| crystal | space group | case | experimental value | method | remark | result |
|---|---|---|---|---|---|---|
| SnGa2MgAs4 | I-42m, no. 121 | - | - | BLYP | - | computed largest spacing between adjacent energy levels near the Fermi level 0.302 eV; computed ε(lowest unoccupied) − ε(highest occupied) 0.302 eV |
| Pb2NaO6I | P2_1/c, no. 14 | selenium substituting for oxygen (site 1 of 3), 1-in-24 replacement | - | DD-RSH-CAM | - | computed largest spacing between adjacent energy levels near the Fermi level 4.118 eV; computed ε(lowest unoccupied) − ε(highest occupied) 4.118 eV |
| BeMg7C16 | Cm, no. 8 | two dopants in close proximity | - | hybrid DFT (HSE06) | - | computed largest spacing between adjacent energy levels near the Fermi level 3.729 eV; computed ε(lowest unoccupied) − ε(highest occupied) 3.729 eV; defect–defect interaction energy (negative if attractive) -0.563 eV |
| Sn2Ge3Se2Te3 | R3m, no. 160 | - | - | hybrid DFT (HSE06) | - | computed largest spacing between adjacent energy levels near the Fermi level 0.413 eV; computed ε(lowest unoccupied) − ε(highest occupied) 0.413 eV |
| lithium hexahydridoplatinate(IV) | Fm-3m, no. 225 | - | - | M05-2X | - | computed largest spacing between adjacent energy levels near the Fermi level 6.188 eV; computed ε(lowest unoccupied) − ε(highest occupied) 6.188 eV |
| LiNbO3-type lithium metatantalate | - | - | band gap = 4.5 eV (UV absorption edge) | hybrid DFT (HSE06) | - | computed largest spacing between adjacent energy levels near the Fermi level 5.247 eV; computed ε(lowest unoccupied) − ε(highest occupied) 5.247 eV |
| YScO3 | Pnma | Cd substituting for Sc, 1 in 8 | YScO3 (amorphous): band gap = 6.0 eV (film) | r2SCAN+D3(BJ)-ATM | - | computed largest spacing between adjacent energy levels near the Fermi level 4.455 eV; computed ε(lowest unoccupied) − ε(highest occupied) 0.000 eV |
| h-tungstia | P6/mmm, no. 191 | - | WO3 (hexagonal, P6/mmm): optical gap = 3.17 eV (nanostructure, hydrothermal nanosheet film grown with 20% ethanol, UV-Vis Tauc plot) | SCAN+rVV10 | - | computed largest spacing between adjacent energy levels near the Fermi level 0.920 eV; computed ε(lowest unoccupied) − ε(highest occupied) 0.920 eV |
| Ni3Ba2NaO6 | Fmmm, no. 69 | neutral missing barium atom (10-fold site), 24 atoms per supercell | - | HISS | doubtful | computed largest spacing between adjacent energy levels near the Fermi level 2.849 eV |
| alpha-divanadium pentoxide | Pmmn, no. 59 | rhenium substituting for vanadium, 1-in-8 replacement | undoped V2O5 (Pmmn): optical gap = 2.31 eV (powder, diffuse reflectance) | DFT (PBEsol) | - | computed largest spacing between adjacent energy levels near the Fermi level 1.373 eV; computed ε(lowest unoccupied) − ε(highest occupied) 0.000 eV |
| Ga5As3Sb2 | Cm, no. 8 | neutral missing antimony atom, 30 atoms per supercell | GaAs0.6Sb0.4 (alloy, F-43m): band gap = 0.95 eV (298 K, E0 transition; flash-evaporated films and bulk samples, optical measurement) | PBE0 | doubtful: a hybrid seldom loses a moment, so this one has probably kept a false state from its start | computed largest spacing between adjacent energy levels near the Fermi level 0.766 eV; computed ε(lowest unoccupied) − ε(highest occupied) 0.000 eV; M_tot per cell 0.000 μB; maximum local spin moment 0.000 μB |
| GaIn2TeSe2 | P3m1, no. 156 | silicon substituting for gallium (next to 1 In and 3 Se), 16.7% Si doping | - | MN15 | doubtful | computed largest spacing between adjacent energy levels near the Fermi level 0.419 eV; computed ε(lowest unoccupied) − ε(highest occupied) 0.000 eV; M_tot per cell 0.500 μB; maximum local spin moment 0.055 μB |
| keatite (SiO2) | P43212 | Pd substituting for Si (site 1 of 2), 1 in 12 | undoped SiO2 (amorphous): band gap = 9.3 eV (photoconductivity) | M08-SO | doubtful | computed largest spacing between adjacent energy levels near the Fermi level 5.458 eV |
| trirutile-type magnesium ditantalate | - | selenium substituting for oxygen (site 2 of 2), 1-in-24 replacement | MgTa2O6 (P42/mnm): optical gap = 4.28 eV (at an unstated temperature, from the absorption edge in transmission, on a single crystal) | DFT (r2SCAN) | doubtful: the cell isn't fully relaxed | computed largest spacing between adjacent energy levels near the Fermi level 2.685 eV; computed ε(lowest unoccupied) − ε(highest occupied) 2.685 eV |
| potassium tetrafluoridobromate(III) | I4/mcm, no. 140 | - | - | SCAN0 | - | computed largest spacing between adjacent energy levels near the Fermi level 6.100 eV; computed ε(lowest unoccupied) − ε(highest occupied) 6.100 eV |
| Li2KAs | R-3m, no. 166 | - | - | r2SCAN+rVV10 | - | computed largest spacing between adjacent energy levels near the Fermi level 0.834 eV; computed ε(lowest unoccupied) − ε(highest occupied) 0.834 eV |
| GaIn3Sc2N6 | Cm, no. 8 | arsenic substituting for nitrogen (site 6 of 6), 1-in-24 replacement | - | DFT (r2SCAN) | - | computed largest spacing between adjacent energy levels near the Fermi level 1.105 eV; computed ε(lowest unoccupied) − ε(highest occupied) 1.105 eV |
| InGaZnO4 | R3m | neutral N interstitial, 28-atom cell | undoped InGaZnO4 (R-3m): band gap = 3.5 eV (single crystal) | RS-DDH | - | computed largest spacing between adjacent energy levels near the Fermi level 2.027 eV; computed ε(lowest unoccupied) − ε(highest occupied) 2.027 eV; M_tot per cell 1 μB; maximum local spin moment 0.540 μB |
| La4Ba3O9 | R3, no. 146 | - | - | HISS | - | computed largest spacing between adjacent energy levels near the Fermi level 5.059 eV; computed ε(lowest unoccupied) − ε(highest occupied) 5.059 eV |
| Al2Ga3In2N7 | Cm, no. 8 | - | - | hybrid DFT (HSE06) | - | computed largest spacing between adjacent energy levels near the Fermi level 2.320 eV; computed ε(lowest unoccupied) − ε(highest occupied) 2.320 eV |
| chalcopyrite silver aluminum ditelluride | - | bismuth substituting for aluminum, 1-in-8 replacement | undoped AgAlTe2 (I-42d): band gap = 2.35 eV | r2SCAN+rVV10 | - | computed largest spacing between adjacent energy levels near the Fermi level 1.505 eV; computed ε(lowest unoccupied) − ε(highest occupied) 1.505 eV |
| Np2Na6O7N | Cmmm, no. 65 | two dopants in close proximity | - | HISS | doubtful | computed largest spacing between adjacent energy levels near the Fermi level 1.260 eV |
| Cd8SSe2Te5 | Pmm2, no. 25 | antimony substituting for tellurium (site 1 of 3), 1-in-10 replacement | - | AK13 | doubtful | computed largest spacing between adjacent energy levels near the Fermi level 1.293 eV |
| fergusonite yttrium orthoniobate | C2/c, no. 15 | vanadium substituting for yttrium, 1-in-8 replacement | undoped YNbO4 (monoclinic fergusonite, C2/c): band gap = 4.55 eV (powder, UV-vis diffuse reflectance) | DFT (PBEsol) | doubtful | computed largest spacing between adjacent energy levels near the Fermi level 1.855 eV |
| K2PbHfSe4 | P2/m | - | - | DFT (PBEsol) | - | computed largest spacing between adjacent energy levels near the Fermi level 0.444 eV; computed ε(lowest unoccupied) − ε(highest occupied) 0.444 eV |
| Zn5HgTe6 | P-4m2, no. 115 | neutral missing tellurium atom (site 2 of 3), 24 atoms per supercell | - | hybrid DFT (HSE06) | - | computed largest spacing between adjacent energy levels near the Fermi level 1.619 eV; computed ε(lowest unoccupied) − ε(highest occupied) 1.619 eV |
| TiS2 | I4/m | neutral S vacancy (site 1 of 2), 36-atom cell | undoped TiS2 (C6, P-3m1): optical gap = 0.7 eV (298 K, Ti1+xS2, x near 0) | DD-r2SCANH | doubtful: the moment doesn't fit the electron count, so bands are partly filled on this k-mesh | computed largest spacing between adjacent energy levels near the Fermi level 0.450 eV; computed ε(lowest unoccupied) − ε(highest occupied) 0.000 eV; M_tot per cell 1 μB; maximum local spin moment 0.476 μB |
| NaSrVF6 | P312 | - | - | hybrid DFT (HSE06) | doubtful | computed largest spacing between adjacent energy levels near the Fermi level 3.724 eV |
| GeS2 | P42/nmc | - | GeS2 (amorphous): optical gap = 3.2 eV (298 K, approximate) | r2SCAN+SOC | - | computed largest spacing between adjacent energy levels near the Fermi level 1.558 eV; computed ε(lowest unoccupied) − ε(highest occupied) 1.558 eV |
| Y3ScO6 | R-3 | In substituting for Sc (site 1 of 2), 1 in 4 | - | hybrid DFT (HSE06) | - | computed largest spacing between adjacent energy levels near the Fermi level 5.948 eV; computed ε(lowest unoccupied) − ε(highest occupied) 5.948 eV |
| LaBrI2 | P2_1/m, no. 11 | - | - | BEEF-vdW | - | computed largest spacing between adjacent energy levels near the Fermi level 1.939 eV; computed ε(lowest unoccupied) − ε(highest occupied) 1.939 eV |
| PdCs2H2 | Pnnm, no. 58 | - | - | hybrid DFT (HSE06) | - | computed largest spacing between adjacent energy levels near the Fermi level 2.557 eV; computed ε(lowest unoccupied) − ε(highest occupied) 2.557 eV |